DFT results

1. ordered KAlSe1.5Te0.5 [C2, No. 5]: DFT (PBEsol) static relative permittivity 9.6
2. PNS [I212121]: DFT (PBEsol) static relative permittivity 8.8
3. Li2CdI4 [Cmmm, No. 65]: r2SCAN meta-GGA static relative permittivity 15.0
4. CO2 [Cc, No. 9]: DFT (PBEsol) static relative permittivity 7.1; vs measured: CO2 (Pa-3): static permittivity 2.12 (polycrystal, 96% dense, time-domain reflectometry)
5. LuNbO4 [Cmc21, No. 36]: r2SCAN meta-GGA static relative permittivity 29.9; vs measured: LuNbO4 (C2/c): static permittivity 17.4 (ceramic, microwave frequency (GHz))
6. CsLiZnTe2 [P3m1, No. 156]: DFT (PBEsol) (remark: doubtful) static relative permittivity 10.6
7. Sr2ThS4 [Cmmm, No. 65]: DFT (PBEsol) static relative permittivity 10.5
8. HfTi2SiC4 [P3m1, No. 156]: DFT (PBEsol) (remark: doubtful) static relative permittivity 27.2
9. α-quartz GeO2 [P3121, No. 152]: r2SCAN meta-GGA static relative permittivity 5.9; vs measured: GeO2 (P42/mnm): static permittivity 14.5 (single crystal, in the basal plane, infrared reflectance)
10. Cs2TeO4 [I4/mmm]: r2SCAN+D3(BJ) static relative permittivity 18.3
11. YSi2NbO8 [I-4, No. 82]: DFT (PBEsol) static relative permittivity 18.0
12. Ba3Sn2O7 [Cmmm, No. 65], -1% biaxial strain in the (001) plane: r2SCAN meta-GGA static relative permittivity 20.6